Calculated properties

formula & symmetry & expt. & theory & volume [Å³/atom] \\
\hline
tetragonal PtMnTi2C & #123 & - & r2SCAN & 13 \\
ScRhCu4 & F-43m & - & r2SCAN & 13 \\
V5RuGa2 & P-4m2 & - & r2SCAN & 13 \\
tetragonal Sn2Cu2Ba & #129 & - & r2SCAN & 24 \\
tetragonal PbBaCl4 & #123 & - & r2SCAN+rVV10 & 30 \\
rhombohedral In2TbTlCl6 & #146 & - & r2SCAN+rVV10 & 30 \\
orthorhombic C10H10CoI & #63 & volume 11.25 Å³/atom (150 K, diffraction) & r2SCAN+rVV10 & 11 \\
CsCl-type CsAu & Pm-3m & volume 38.60 Å³/atom (293 K, diffraction) & r2SCAN & 39 \\
orthorhombic Ir2NbScSb2 & #31 & - & r2SCAN & 20 \\
rhombohedral PtCaO3 & #148 & PtCaO3 (Cmcm): volume 11.40 Å³/atom (diffraction) & r2SCAN & 13 \\
Ba2Pt6SnP & C2/m & - & r2SCAN & 22 \\
BaSrCu2S2F2 & P4mm & - & r2SCAN & 18 \\
trigonal Ce2Cs2TeS3 & #156 & - & r2SCAN+rVV10 & 34 \\
monoclinic BeLa2BaO5 & #14 & volume 14.01 Å³/atom (diffraction) & r2SCAN & 14 \\
Ti2Fe2IrPtAl2 & P-4m2 & - & r2SCAN & 14 \\
monoclinic PuCe5N6 & #12 & - & r2SCAN & 16 \\
tetragonal Rh2NiMgN & #123 & - & r2SCAN & 12 \\
monoclinic Sn2La6Te3Se & #12 & - & r2SCAN+rVV10 & 34 \\
triclinic Cu3Cr4P6O24 & #2 & volume 10.67 Å³/atom (diffraction) & r2SCAN+U & 11 \\
Rb2AgCrS4 & Fddd & - & r2SCAN+rVV10 & 27 \\
triclinic CoNa2Si4O10 & #2 & - & r2SCAN+U & 13 \\
MgV2Br6 & C2/m & - & r2SCAN+U+rVV10 & 26 \\
monoclinic Hg2TlRbCl6 & #15 & - & r2SCAN+rVV10 & 29 \\
tetragonal InPd2Li & #139 & - & r2SCAN & 16 \\
PbCu(CO3)2 & P-1 & - & r2SCAN & 12 \\
hexagonal ordered Hf0.5Zr0.5As & #186 & - & r2SCAN & 20 \\
orthorhombic SnAg2CaSe4 & #74 & - & r2SCAN & 23 \\
trigonal Np2PH2Te & #164 & - & r2SCAN & 18 \\
tetragonal AuK2H5 & #107 & - & r2SCAN & 17 \\
hexagonal Al3Au2CuHf3 & #189 & - & r2SCAN & 18 \\
trigonal Al4Y3Si6 & #164 & - & r2SCAN & 20 \\
triclinic AuSe6Br2 & #2 & - & r2SCAN+rVV10 & 27 \\